Computed values

Q: What does GAM give for NbFeBC [P4/nmm]?
A: The calculated band gap Eg is 0.00 eV.

Q: What does r²SCAN give for Y2Pt [Pnma] (+2% biaxial strain in the (100) plane)?
A: The cell length a is 7.013 Å, the lattice parameter b is 4.886 Å, the c is 8.997 Å, the mass density is 8.034 g/cm^3, the ⟨dNN⟩ is 2.824 Å and the distance from yttrium to the closest atom in its first coordination shell is 2.818 Å.

Task: estimate the vdW-DF2 result for Zr3O [R-3c] (+1% biaxial strain in the (11-20) plane).
Answer: atomic volume 19.3 Å^3/atom
Experimentally, unstrained Zr3O (R-3c) has a volume of 17.83 Å³/atom (diffraction).

Q: What does r²SCAN give for Ca4Ag4Bi3Sb [I4mm]?
A: The lowest zone-center optical phonon frequency (negative if imaginary) is 20.62 cm^-1.

Task: estimate the DD-r2SCANH result for Ga4TaNb3O16 [C2].
Answer: calculated band gap Eg 5.37 eV

Q: What does PBEsol give for LiOsBi2O6 [R3]?
A: The formation energy per atom is -1.31 eV per atom.

Task: estimate the PBEsol result for CoMn [P3m1] (under biaxial strain of +1.2% in the (10-10) plane).
Answer: calculated band gap Eg 0.00 eV

Task: estimate the SCAN+rVV10 result for AgCu [R-3m] (uniaxial strain ∥ [0001]: -0.75%).
Answer: atomic volume 14.2 Å^3/atom

Task: estimate the r2SCAN+D3(BJ) result for C6H4S4 [P-1].
Answer: maximum first-shell bond length around carbon 1.352 Å

Q: What does MACE-MPA-0 (machine-learned potential) give for Co3Pd2 [P4/mmm] (cell parameters taken from Co3Ni2)?
A: The single-crystal elastic constant C44 is 213.7 GPa, the Poisson's ratio (Voigt–Reuss–Hill average) is 0.335, the isotropic aggregate VP is 7.639 km s⁻¹, the transverse acoustic velocity vT in polycrystalline form is 3.803 km s⁻¹ and the elastic Debye temperature θD is 572.1 K.

Task: estimate the N12 result for MgCd3STe3 [P3m1].
Answer: atomic volume 31.4 Å^3/atom

Task: estimate the PBEsol result for Hf3Zr2VN6 [P3m1].
Answer: bulk modulus B0 275 GPa